[DFT-r2SCAN] Pb3O4 (space group P42/mbc): atomic volume = 18.8 Å³ per atom [experiment: volume = 18.20 Å³/atom (293 K, diffraction)]
[DFT-r2SCAN] Cu₂Hg₀.₇₅Mn₀.₂₅SiSe₄ (space group Pmn2₁), configurationally random alloy: atomic volume = 22.3 Å³ per atom